Computed values

- cubic perovskite BaZrO3, -2.4% uniaxial strain along [111]: DFT-LDA calculated minimum vertical band gap 3.128 eV [measured: unstrained BaZrO3 (cubic perovskite, Pm-3m): smallest direct gap 5.3 eV (Γ-Γ)]
- Ag5CuSn2 in No. 25, +1.5% uniaxial strain along [100]: PBE+D3(BJ) density of states within about 0.2 eV of the Fermi energy 0.287 states/eV per atom
- Ti3NbSi8 in No. 21: SevenNet-l3i5 (machine-learned potential) bulk modulus B0 162 GPa
- wurtzite AlN in P63mc: r²SCAN+rVV10 volume 10 Å^3/atom [measured: volume 10.43 Å³/atom (diffraction)]
- L11 CoPt in R-3m, -4.5% uniaxial strain along [0001], other dimensions held: DFT (PBEsol) density of states within about 0.2 eV of the Fermi energy 1.067 states/eV per atom, Fermi velocity averaged over the Fermi surface 3.894 10⁵ m/s, spin polarization near EF -60.40 %, maximum local spin moment 1.782 Bohr magnetons, uniaxial tensile stress (negative in compression) -23.55 GPa [measured: CoPt (P4/mmm): ordered moment 1.7 μB (for Co, on a powder)]
- TiSSe, sheet, on the lattice of SnSSe: DFT (PBE) calculated band-gap energy 0.4 eV
- Ni5Zn2B2As in No. 127: DFT (PBE) volume 11 Å^3/atom
- Mg4Sn2SiGeN8 in No. 1: DFT (PBEsol) volume 13 Å^3/atom
- Ti3N2O3 in No. 8, -1% biaxial strain in the (010) plane: DFT (r2SCAN) energy difference ΔE with respect to the unstrained lattice 2.508 meV atom⁻¹, mean in-plane normal stress in the tension-positive convention -3.280 GPa
- ordered Ga0.75Al0.25N in No. 215: HSE06@PBE calculated minimum vertical band gap 3.844 eV [measured: Ga0.75Al0.25N (alloy, P63mc): band gap 3.95 eV (film, 106 nm, 300 K, spectroscopic ellipsometry)]
- NaTlGeF6 in No. 216: DFT (PBE) volume 17 Å^3/atom
- ScAlO3 in No. 155, R3 order with 29% unlike pairs: HSE03 (remark: doubtful: it includes the strain energy of another functional's geometry) energy difference ΔE with respect to the R3c ordered configuration 38.74 meV atom⁻¹
- Rh6AgNi in P-6m2: DFT (PBEsol) density of states within about 0.2 eV of the Fermi energy 1.637 states/eV per atom, spin polarization near EF -27.06 %, maximum local spin moment 0.910 Bohr magnetons
- YScInAlO6 in No. 146, +1.5% uniaxial strain along [1-100]: DFT (PBE) unit-cell parameter c 14.23 Å, mass per unit volume 5.085 g/cm^3, average nearest-neighbor distance 2.024 Å, shortest bond length from O to its first coordination sphere 1.948 Å, longest O–neighbour distance in the first coordination sphere 2.414 Å, mean lateral strain ε_lat -0.521 %
- 6H-SiC in No. 186, +2.4% biaxial strain in the (11-20) plane: HSE06@PBE calculated band-gap energy 2.7 eV [measured: unstrained SiC (6H, P63mc): band gap 2.86 eV (300 K)]
- MnFeCo6 in No. 225, on the lattice of MnFePd6: SevenNet-l3i5 (machine-learned potential) bulk modulus B0 70 GPa
- Nb2Ti3N5 in No. 139, +3% uniaxial strain along [100]: DFT (r2SCAN) unit-cell parameter c 21.48 Å, mass per unit volume 6.510 g/cm^3, average nearest-neighbor distance 2.126 Å, shortest bond length from N to its first coordination sphere 2.076 Å, longest N–neighbour distance in the first coordination sphere 2.179 Å, mean lateral strain ε_lat -0.812 %
- CdCr2Te4 in No. 227: DFT (PBEsol) volume 27 Å^3/atom
- Al4SbPAs2 in Pm, -1% biaxial strain in the (001) plane: PET-OMat-S (machine-learned potential) volume 24 Å^3/atom
- La3YC in No. 221: PET-MAD-S 1.6 (machine-learned potential) polycrystalline longitudinal sound velocity 3.271 km s⁻¹, polycrystalline transverse sound velocity 1.814 km s⁻¹, θD^el 192.9 K
- 2H-WTe2, +0.75% uniaxial strain along [1-100]: rVV10 minimum optical phonon frequency ω_min at the Γ point (imaginary modes negative) 20.78 1/cm
- altaite (PbTe), +1.6% biaxial strain in the (111) plane: GFN1-xTB (tight binding) energy difference ΔE with respect to the unstrained lattice 3.477 meV atom⁻¹, mean in-plane normal stress in the tension-positive convention 1.152 GPa
- AgAl5Se8 in No. 216, -4.5% biaxial strain in the (001) plane: DFT (PBE) mass per unit volume 4.298 g/cm^3, average nearest-neighbor distance 2.472 Å, shortest bond length from Se to its first coordination sphere 2.450 Å, longest Se–neighbour distance in the first coordination sphere 3.443 Å, ε⊥ (normal to the (001) plane) 17.80 %
- CuAu-type In0.5Ga0.5As: DFT (PBEsol) mass per unit volume 5.468 g/cm^3, average nearest-neighbor distance 2.513 Å, unit cell dimension a 4.146 Å, unit-cell parameter c 5.906 Å, avg. NN distance at the As site (4 neighbors) 2.547 Å